NiTiO3 (R32), -4.5% biaxial strain in the (0001) plane, other dimensions held by PBEsol (remark: not the ground state; doubtful: the cell isn't fully relaxed) → largest spin moment on one atom 1.425 μB, energy relative to the unstrained cell 73.58 meV/atom, mean in-plane stress, positive in tension -25.19 GPa [experimental value: unstrained NiTiO3 (R-3): ordered moment 2.25 μB (for Ni)]
cubic TiAg (No. 227) by AM05 → calculated band gap 0.0 eV
CoPt2Ni8 (C2/m), -1% biaxial strain in the (010) plane by PBEsol+SOC → density of states within about 0.4 eV of the Fermi level 1.404 states/eV per atom, largest spin moment on one atom 1.834 μB, largest orbital moment on one atom, in size 0.082 μB
rhombohedral Fe₂RhMn₃Ni₂ (No. 160) by PBEsol (remark: doubtful) → energy of formation 0.0 eV per atom
tetragonal CsPbBr₃ (caesium lead bromide) (No. 127) by HSE06 → calculated smallest direct gap 2.517 eV, hole mass (harmonic mean over directions) 0.230 m_e [experimental value: CsPbBr3 (Pnma): hole mass 0.24 m_e (single crystal, angle-resolved photoelectron spectroscopy)]
orthorhombic ordered Cd₀.₇₅Hg₀.₂₅S (No. 38), (010) biaxial strain, ε = -1.5% by Stillinger-Weber (force field) → energy relative to the unstrained cell 5.949 meV/atom, mean in-plane stress, positive in tension -2.409 GPa
tetragonal YCdAsO (No. 129) by PBEsol (remark: without LO-TO splitting) → top optical phonon 453 cm⁻¹
orthorhombic ScInTe₃ (No. 36), ε = -4.5% along [100], all other strain components zero by TASK → calculated smallest direct gap 1.115 eV
VO2 (C2/m) by r²SCAN → bulk modulus 157 GPa [experimental value: VO2 (monoclinic M1, P21/c): bulk modulus 213 GPa (300 K, high-pressure powder XRD)]
SiN2 (Pa-3), +1.2% biaxial strain in the (001) plane by HSE06+BSE → refractive index at 589 nm with excitons 2.321
NaYbSe2 (P63/mmc) by PBEsol → volume 24 Å³ per atom [experimental value: NaYbSe2 (R-3m): volume 24.67 Å³/atom (298 K, diffraction)]
trigonal ordered Hf₀.₇₅Zr₀.₂₅Se₀.₇₅Te₁.₂₅ (No. 156), external pressure of 4 GPa by LDA → density of states within about 0.4 eV of the Fermi level 0.283 states/eV per atom
Ga4NAs3 (Pmm2) by HSE06 → density of states within about 0.2 eV of the Fermi level 0.010 states/eV per atom
orthorhombic WO₃ (tungstia) (No. 60), (001) plane strained biaxially by -3%, remaining dimensions unchanged by PBEsol → energy relative to the unstrained cell 9.723 meV/atom, mean in-plane stress, positive in tension -3.338 GPa
hexagonal TiFeAs (No. 189) by r²SCAN (remark: doubtful: the cells may be in different spin or electronic states, so their differences needn't come from the stated change) → shear modulus (Hill average) 102.4 GPa, Young's modulus (Hill average) 262.6 GPa, elastic constant C11 331.2 GPa, elastic constant C12 126.3 GPa, elastic constant C13 141.2 GPa, elastic constant C33 326.7 GPa
triclinic YAl₂Hf₃C₅N (No. 1) by PET-OMAD-S (machine-learned potential) → lowest optical phonon at the zone centre (negative if imaginary) 118.3 cm⁻¹